Calculated properties

Crystal  Space group  Case  Method  Remark  Result  experimental value
CaPb2O2Cl2  -  nanosheet  HSE  -  calculated widest gap near the Fermi level 4.148 eV; calculated gap between filled and empty levels 4.148 eV  -
Mg2IrSi2  P4/mbm, tetragonal  (100) surface plane, slab thickness = 12.4 Å  r2SCAN+SOC  -  work function 4.1 eV  -
KHfO3  C2/c, monoclinic  -  GGA-PBEsol  -  mean electron mass 1.73 electron masses  -
D022 TaAl3  I4/mmm, tetragonal  Be dopant on an Al site (Be(Al)) (site 1 of 2), with 16.7% beryllium  vdW-DF3-opt2  -  density of states within about 0.4 eV of the Fermi level 0.283 states/eV per atom  -
La2RhSn4  Amm2  (110) surface, 8.1 Å film  vdW-DF3-opt1  -  density of states within about 0.2 eV of the Fermi level 0.713 states/eV per atom  -
Ca2GaAl  Cmcm, orthorhombic  Zn dopant on an Al site (Zn(Al)), 1 of 8 replaced  HSE  doubtful: it includes the strain energy of another functional's geometry  substitution energy 0.1 eV  -
Ca4BiTe2Br  I4/mmm, tetragonal  (100) surface plane, slab thickness = 6.3 Å  rev-vdW-DF2  -  ionization potential 4.6 eV  -
Mn3Ga  P21/m, monoclinic  -  r²SCAN  doubtful: the cell isn't fully relaxed  density of states within about 0.4 eV of the Fermi level 0.748 states/eV per atom; spin polarisation near the Fermi level 2.25 %; largest spin moment on one atom 3.727 μB  Mn3Ga (I4/mmm): ordered moment = 2 μB (powder, for Mn, neutron diffraction)
La2Ir2Pt2P3  I-4m2, tetragonal  Se dopant on a P site (Se(P)) (5-fold site), 1 of 12 replaced  optPBE-vdW  doubtful: it includes the strain energy of another functional's geometry  substitution energy 1.2 eV  -
Ca3La2  R-3m, rhombohedral  (11-20) surface plane, slab thickness = 3.7 Å  HISS  -  calculated band gap 0.0 eV  -
RhGa4Al  I4/mcm  -  HSE  -  density of states within about 0.4 eV of the Fermi level 0.296 states/eV per atom; shear modulus (Hill average) 32.33 GPa; Young's modulus (Hill average) 87.61 GPa; elastic constant C11 148.9 GPa; elastic constant C12 49.69 GPa; elastic constant C13 81.39 GPa  -
Ca3SiO4Br2  P-1, triclinic  (110) surface plane, slab thickness = 8.8 Å  rVV10  doubtful: it includes the strain energy of another functional's geometry  surface energy 0.8 J/m²  -
CuSiF6  P-1  neutral F interstitial, 32-atom cell  r²SCAN  -  largest shift of a host atom 0.881 Å  -
Ta3Cr  -  film with its surfaces parallel to the (110) planes, thickness ≈ 9 Å, Mn substituted for the outermost Cr  r²SCAN  -  density of states within about 0.2 eV of the Fermi level 0.963 states/eV per atom  -
BeZn4Se3Te2  Imm2, orthorhombic  Li dopant on a Zn site (Li(Zn)) (site 2 of 4), 1 of 12 replaced  MACE-MPA-0 (machine-learned potential)  -  substitution energy -0.5 eV  -
Ga2AlAs3  I-4m2, tetragonal  -  GGA-PBEsol  -  lattice constant a 4.007 Å; lattice constant c 16.99 Å; density 4.763 g/cm³; mean distance to the nearest neighbour 2.453 Å; mean distance from As to its 4 nearest neighbours 2.453 Å  -
Au2Cu  P-62m, hexagonal  (10-10) surface plane, slab thickness = 13.0 Å  vdW-DF3-opt1  -  density of states within about 0.2 eV of the Fermi level 0.307 states/eV per atom  -
BaIr2Ga5  C2/m, monoclinic  -  MACE-MPA-0 (machine-learned potential)  -  volume 21 Å³ per atom  -
Nb4WCr3N4  P4mm, tetragonal  neutral vacancy on the Nb sublattice (V(Nb)) (site 2 of 4), 48 atoms per supercell, pure elements as reference  rev-vdW-DF2  doubtful: it includes the strain energy of another functional's geometry  defect formation energy 3.4 eV  -
PdCo2Ge2  P4/mbm, tetragonal  (100) surface plane, slab thickness = 13.6 Å  r²SCAN  doubtful  work function 4.8 eV  -
Ta5W4  I4/mmm, tetragonal  (110) surface plane, slab thickness = 13.7 Å  HISS  -  density of states within about 0.2 eV of the Fermi level 0.656 states/eV per atom  -
K2PdNiH6  P-3m1, trigonal  Cu dopant on a Ni site (Cu(Ni)), 1 of 6 replaced  LDA  -  density of states within about 0.4 eV of the Fermi level 0.106 states/eV per atom  -
Ti6AlAs2  P-62m, hexagonal  -  r²SCAN  -  energy of formation -0.7 eV per atom  -
Nb2W2S7Te  Cm, monoclinic  -  r2SCAN+D3(BJ)  -  lattice constant a 25.97 Å; lattice constant b 3.240 Å; lattice constant c 5.724 Å  -